At the PET-OMAD-S (machine-learned potential) level, PdSi (space group #198) shows an atomic volume of 13.9 Å³/atom. When PdSi (Pnma) is measured, the volume is 14.65 Å³/atom (diffraction).